HfNb2 in #63
functional: PET-OMat-S (machine-learned potential)
enthalpy of formation: 0.05 eV per atom

rutile VO2 in #136
functional: r2SCAN
enthalpy of formation: -2.62 eV per atom
observed: formation enthalpy -713 kJ/mol (tetragonal)

V2Ru2CoNiPt2 in #47, (1,1) superlattice
functional: MACE-MPA-0 (machine-learned potential)
enthalpy of formation: -0.31 eV per atom

TiTaRe2Mo2 in #6, (2,2) superlattice
functional: PBEsol
enthalpy of formation: -0.05 eV per atom

V2B3 in #63
functional: r2SCAN
enthalpy of formation: -0.85 eV per atom
observed: formation enthalpy -82.5 kcal/mol (298 K)

RhAuCd4 in #123
functional: PBEsol
enthalpy of formation: -0.03 eV per atom

Nb5RuGe2 in P-4m2
functional: r2SCAN
enthalpy of formation: -0.42 eV per atom

SrCaAg2P2 in #164
functional: RPA@r2SCAN
enthalpy of formation: -0.81 eV per atom

MoPt2Co in Cmcm
functional: SevenNet-l3i5 (machine-learned potential)
enthalpy of formation: -0.28 eV per atom

Zr8NiPtGa2 in #89
functional: SevenNet-l3i5 (machine-learned potential)
enthalpy of formation: -0.47 eV per atom

Y2SnGe in #12, (2,2) superlattice
functional: PBEsol
enthalpy of formation: -0.90 eV per atom

Hf2ZnN in Cmcm
functional: PBEsol
enthalpy of formation: -1.09 eV per atom

AgAu6In in #187
functional: r2SCAN
enthalpy of formation: -0.11 eV per atom

Sr2Y2CuAgSeSTe4 in #38, (1,1) superlattice
functional: r2SCAN
enthalpy of formation: -1.56 eV per atom

Ti2Fe2Ir2AlGa in P-4m2, 1 + 1 superlattice
functional: PBEsol
enthalpy of formation: -0.75 eV per atom

HgRu2P in #63
functional: r2SCAN
enthalpy of formation: -0.19 eV per atom

AlY3C in Pm-3m
functional: N12
remark: doubtful: it includes the strain energy of another functional's geometry
enthalpy of formation: -0.39 eV per atom

Mg2Ag3Hg in #164
functional: LDA
remark: doubtful: it includes the strain energy of another functional's geometry
enthalpy of formation: -0.20 eV per atom

MoPt2-type WPt2
functional: revTPSS
remark: doubtful: it includes the strain energy of another functional's geometry
enthalpy of formation: -0.35 eV per atom

LaAg2Al2 in I4/mmm
functional: SCAN
remark: doubtful: it includes the strain energy of another functional's geometry
enthalpy of formation: -0.46 eV per atom

TiTaCo in #69
functional: MACE-MPA-0 (machine-learned potential)
enthalpy of formation: -0.27 eV per atom

SnGeS2 in #26, (1,1) superlattice
functional: r2SCAN+rVV10
enthalpy of formation: -0.44 eV per atom

β-Mg2Si
functional: HSE06
enthalpy of formation: -0.19 eV per atom
observed: formation enthalpy -67 kJ/mol

Cr2Co2SiGe in #164, (4,4) superlattice
functional: LAK
remark: doubtful: it includes the strain energy of another functional's geometry
enthalpy of formation: 0.08 eV per atom

4Hb-TaS2
functional: optB88-vdW
remark: doubtful: it includes the strain energy of another functional's geometry
enthalpy of formation: -1.31 eV per atom
observed: TaS2 (hexagonal): formation enthalpy -354 kJ/mol (298 K)

MgZrO3 in #161
functional: PBEsol
enthalpy of formation: -3.22 eV per atom

CaNiPdGeSi in #129, (1,1) superlattice
functional: PBEsol
enthalpy of formation: -0.71 eV per atom

TaMoC2 in P-6m2, 3 + 3 superlattice
functional: MACE-MPA-0 (machine-learned potential)
enthalpy of formation: -0.15 eV per atom

TaPd5 in C2/m
functional: PET-OMAD-S (machine-learned potential)
enthalpy of formation: -0.44 eV per atom

W2RhAg in #123
functional: rVV10
remark: doubtful: it includes the strain energy of another functional's geometry
enthalpy of formation: 0.41 eV per atom

CaC2-type YC2
functional: PBEsol
enthalpy of formation: -0.23 eV per atom
observed: formation enthalpy -90.9 kJ/mol (give or take 0.059, at 298 K, by Knudsen effusion mass spectrometry)

FeRuN4 in P2/m, 1 + 1 superlattice
functional: RPA@r2SCAN
enthalpy of formation: 0.42 eV per atom